{"compound": "tetragonal CrPbLi2O4", "space_group": "I-42m", "method": "DFT-PBEsol", "largest spin moment on one atom [μB]": 1.538}
{"compound": "hexagonal MoV2Se6", "space_group": "P-6m2", "system": "uniaxial [11-20] strain of +2%", "method": "r²SCAN+rVV10", "largest spin moment on one atom [μB]": 1.138, "energy relative to the unstrained cell [meV/atom]": 3.408, "uniaxial stress, positive in tension [GPa]": 2.561}
{"compound": "cubic Hg3MnSe4", "space_group": "P-43m", "system": "antiferromagnetic order between adjacent (110) planes", "method": "DFT (r2SCAN)", "largest spin moment on one atom [μB]": 4.349, "energy relative to the ferromagnetic start [meV per Mn atom]": -6.27}
{"compound": "BaFe2Sb4O14", "space_group": "C2/c", "method": "rev-vdW-DF2", "largest spin moment on one atom [μB]": 3.848}
{"compound": "rhombohedral ZrNiO3", "space_group": "R-3", "method": "TM", "largest spin moment on one atom [μB]": 1.627}
{"compound": "monoclinic CoBaSeSO8", "space_group": "Cm", "system": "uud state", "method": "DFT (r2SCAN)", "largest spin moment on one atom [μB]": 2.703}
{"compound": "α-oxygen", "space_group": "C2/m", "system": "uniaxial [010] strain of +2%", "method": "HISS", "largest spin moment on one atom [μB]": 0.661}
{"compound": "NaMnO2", "space_group": "P2/c", "method": "AM05", "largest spin moment on one atom [μB]": 3.457, "experimental value": "NaMnO2 (C2/m): ordered moment = 2.92 μB (for Mn, neutron powder diffraction)"}
{"compound": "monoclinic VI3 (vanadium(III) iodide)", "space_group": "C2/m", "method": "rVV10", "largest spin moment on one atom [μB]": 2.080}
{"compound": "hexagonal uranous-uranic oxide", "method": "HSE12s", "largest spin moment on one atom [μB]": 0.602}
{"compound": "trigonal NpH3 (neptunium trihydride)", "space_group": "P-3m1", "system": "+1.2% isotropic strain within the (0001) plane", "method": "GAM", "largest spin moment on one atom [μB]": 3.728}
{"compound": "hexagonal NpF3 (neptunium(III) fluoride)", "space_group": "P6_3/mmc", "method": "hybrid DFT (HSE06)", "largest spin moment on one atom [μB]": 3.472}
{"compound": "CuMg3O4", "space_group": "R-3m", "method": "hybrid DFT (HSE06)", "largest spin moment on one atom [μB]": 0.642}
{"compound": "SrVI4", "space_group": "P2/m", "method": "DFT (LDA)", "largest spin moment on one atom [μB]": 2.511}
{"compound": "NbCrTi4Si2C8", "space_group": "Pm", "method": "hybrid DFT (HSE06)", "largest spin moment on one atom [μB]": 2.275}
{"compound": "Rb6Fe2O5", "space_group": "Cm", "method": "DFT-PBEsol", "largest spin moment on one atom [μB]": 2.890}
{"compound": "rhombohedral NiCrF6", "space_group": "R-3", "system": "under biaxial strain of -3% in the (0001) plane, other dimensions fixed", "method": "DFT (LDA)", "remark": "doubtful: the run may have ended in a false, metastable or unconverged electronic or spin state", "largest spin moment on one atom [μB]": 0.000}
{"compound": "RbCuCoTe2", "space_group": "I-4m2", "method": "hybrid DFT (HSE06)", "largest spin moment on one atom [μB]": 2.511}
{"compound": "cubic MnTiF6 (manganese fluorotitanate)", "space_group": "Fm-3m", "method": "PBEsol+SOC", "largest spin moment on one atom [μB]": 4.517, "largest orbital moment on one atom, in size [μB]": 0.000}
{"compound": "tetragonal CoBaO2H", "space_group": "P4/mmm", "method": "sX-LDA", "largest spin moment on one atom [μB]": 2.631}
{"compound": "HfVS4", "space_group": "P-3m1", "method": "HISS", "largest spin moment on one atom [μB]": 1.118}
{"compound": "LiLa2RuO6", "space_group": "C2/m", "method": "hybrid DFT (HSE06)", "largest spin moment on one atom [μB]": 2.126, "experimental value": "LiLa2RuO6 (P21/c): ordered moment = 2.2 μB (for Ru, give or take 0.2, by neutron diffraction)"}
{"compound": "tetragonal Bi2GdO4Cl", "space_group": "P4/mmm", "system": "-3% isotropic strain within the (001) plane", "method": "DFT (r2SCAN)", "largest spin moment on one atom [μB]": 6.876, "energy relative to the unstrained cell [meV/atom]": 24.84, "mean in-plane stress, positive in tension [GPa]": -8.034}
{"compound": "tetragonal Cu4Ni5Co", "space_group": "P4/mmm", "method": "SCAN+rVV10", "largest spin moment on one atom [μB]": 2.013}
{"compound": "tetragonal strontium nickel tungstate", "system": "uniaxial [001] strain of +1%", "method": "DFT (r2SCAN)", "largest spin moment on one atom [μB]": 1.688, "experimental value": "Sr2NiWO6 (I4/m): ordered moment = 1.9 μB (for Ni, give or take 0.2, at 1.5 K, by neutron diffraction, on a powder)"}
{"compound": "ilmenite-type MnGeO3", "space_group": "R-3", "method": "DFT (r2SCAN)", "largest spin moment on one atom [μB]": 4.507, "experimental value": "ordered moment = 4.6 μB (for Mn, 4.2 K, time-of-flight neutron powder diffraction)"}
{"compound": "tetragonal ZnMnAgAsTe4", "space_group": "I-4", "system": "with the lattice vectors of AgLiMnAsTe4", "method": "hybrid DFT (HSE06)", "largest spin moment on one atom [μB]": 4.453}
{"compound": "hexagonal Pt3Cr", "space_group": "P6_3/mmc", "system": "parallel spin configuration", "method": "DFT (LDA)", "largest spin moment on one atom [μB]": 2.164, "experimental value": "Pt3Cr (Pm-3m): ordered moment = 2.88 μB (for Cr, polarized neutron diffraction)"}
{"compound": "trigonal VMo2Se2Te4", "space_group": "P3m1", "system": "+2% isotropic strain within the (0001) plane", "method": "r²SCAN+rVV10", "largest spin moment on one atom [μB]": 1.407, "energy relative to the unstrained cell [meV/atom]": 7.780, "mean in-plane stress, positive in tension [GPa]": 2.209}
{"compound": "trigonal Mn2HfCa3O9", "space_group": "P-3m1", "system": "with the lattice vectors of Sr3HfMn2O9", "method": "DFT-PBEsol", "largest spin moment on one atom [μB]": 2.574}
{"compound": "tetragonal FeCs2BrF6", "space_group": "I4/mmm", "system": "uniaxial [110] strain of -1.2%", "method": "DFT-PBEsol", "largest spin moment on one atom [μB]": 4.046, "energy relative to the unstrained cell [meV/atom]": 0.573, "uniaxial stress, positive in tension [GPa]": -0.535}
{"compound": "rhombohedral NiO (nickelous oxide)", "space_group": "R3m", "method": "PBEsol+SOC", "largest spin moment on one atom [μB]": 1.395, "largest orbital moment on one atom, in size [μB]": 0.114, "experimental value": "NiO (Fm-3m): ordered moment = 1.8 μB (for Ni, neutron diffraction)"}